Computed values

With r²SCAN, we obtain for rock-salt magnesium sulphide a ΔEf of -1.7 eV atom⁻¹. Measurements on it find a formation enthalpy of -346 kJ/mol (298.15 K).
Calculations on C2H12Ga2N2 (P21/c) (+2.25% shear strain between [001] and [010]) with HSE06+BSE yield a ground-state direct-exciton binding energy of 1.303 eV, an energy of the first bright exciton of 4.918 eV and a refractive index at 589 nm including excitonic effects of 1.837.
With GGA-PBEsol, we obtain for orthorhombic Ag3PS4 (silver tetrathiophosphate) (Pmn2_1, No. 31) (uniaxial strain ε = -1.2% along [010]) an atomic volume of 21 Å³ per atom. As measured, unstrained Ag3PS4 (Pmn21) has a volume of 21.32 Å³/atom (diffraction).
With r²SCAN, we obtain for wurtzite zinc(II) selenide (P6_3mc, No. 186) a CBM effective mass of 0.13 mₑ. As measured, ZnSe (cubic, F-43m) has an electron mass of 0.16 m_e.
With BLYP, we obtain for tetragonal TiCo3Al2 (P4/mmm, No. 123) (remark: doubtful: it includes the strain energy of another functional's geometry) a ΔEf of -0.5 eV atom⁻¹.
With r²SCAN, we obtain for orthorhombic LiMgFeO3 (Imm2, No. 44) (uniaxial strain ε = -0.75% along [001]) an atomic volume of 9 Å³ per atom.
Calculations on Cd2Sn2PSb3 (C2) (-1.2% biaxial strain in the (001) plane) with GGA-PBEsol yield an atomic volume of 31 Å³ per atom.
With r2SCAN+SOC, we obtain for tetragonal In3P2Sb (I4/mmm, No. 139) (under 1 GPa pressure) a density of states within about 0.2 eV of the Fermi energy of 0.481 states/eV per atom.
Calculations on tetragonal SrZrN2 (I-42d, No. 122) (under 6 GPa pressure) with r²SCAN yield a CBM effective mass of 0.72 mₑ.
With PBEsol+DMFT, we obtain for hexagonal SrNiS3 (P6_3/mmc, No. 194) a largest local d moment surviving at long times in the paramagnet of 0.050 Bohr magnetons, an instantaneous d-shell moment (maximum over sites) of 1.024 Bohr magnetons and a quasiparticle mass enhancement factor m*/mb of 1.047.
With evGW0@r2SCAN, we obtain for tetragonal LaYSc2O6 (P4/mmm, No. 123) a calculated minimum direct energy gap of 4.029 eV.
With SCAN, we obtain for Sn2CdO3 (Pmn21) (on the lattice of Sn2MgO3) (remark: doubtful) a CBM effective mass of 0.30 mₑ.
With DFT-LDA, we obtain for tetragonal LiAgSr2Te2F2 (P-4m2, No. 115) a ΔEf of -2.2 eV atom⁻¹.
Calculations on tetragonal Ba2NbSnO6 (P4/mmm, No. 123) with SevenNet-l3i5 (machine-learned potential) yield a frequency of the lowest Γ-point optical mode (negative values denote imaginary frequencies) of 74.30 cm-1.
Calculations on rhombohedral Ba3Sc4O9 (R-3, No. 148) ((0001) in-plane biaxial strain of -3%) with PET-MAD-S 1.6+D3(BJ) (machine-learned potential) yield a strain-induced change in total energy of 25.55 meV/atom and a direction-averaged in-plane stress σip (positive for tension) of -9.648 GPa.
Calculations on Sr2SBr2 (R-3m) with BEEF-vdW yield a CBM effective mass of 0.84 mₑ.
With DFT-LDA, we obtain for monoclinic Mn5B2 (C2/c, No. 15) a magnetic moment of 0.2 μB/atom.
With GGA-PBEsol, we obtain for AgHgPS4 (I-4) a ΔEf of -0.2 eV atom⁻¹.
Calculations on triclinic Pd10SeS7 (P1, No. 1) (+2% uniaxial deformation along [010], cell otherwise fixed) with r²SCAN yield a density of states within about 0.4 eV of the Fermi energy of 0.433 states/eV per atom, a strain-induced change in total energy of 3.933 meV/atom and a uniaxial stress (tension positive) of 3.574 GPa.
With HSE, we obtain for triclinic In12C2P3N (P1, No. 1) a density of states within about 0.4 eV of the Fermi energy of 0.217 states/eV per atom.
Calculations on trigonal MoW2S8 (P-3m1, No. 164) with r2SCAN+D3(BJ) (remark: doubtful: it relaxed to a cell whose proportions differ from the given one's by over 8%) yield a density of states within about 0.4 eV of the Fermi energy of 0.460 states/eV per atom.
With PET-OMat-S (machine-learned potential), we obtain for orthorhombic Ti3Rh (Cmcm, No. 63) a ΔEf of -0.4 eV atom⁻¹.
With HSE06+D3, we obtain for monoclinic Se2S (C2, No. 5) (remark: doubtful: it relaxed to a cell whose proportions differ from the given one's by over 8%) a calculated minimum direct energy gap of 2.869 eV, a polycrystalline shear modulus in the Voigt-Reuss-Hill approximation of 7.05 GPa, a Hill Young's modulus EH of 17.48 GPa and a Poisson's ratio (Hill) of 0.240.
With PET-MAD-S 1.6 (machine-learned potential), we obtain for monoclinic Li2Ge2S3 (C2/m, No. 12) a frequency of the lowest Γ-point optical mode (negative values denote imaginary frequencies) of -110.0 cm-1.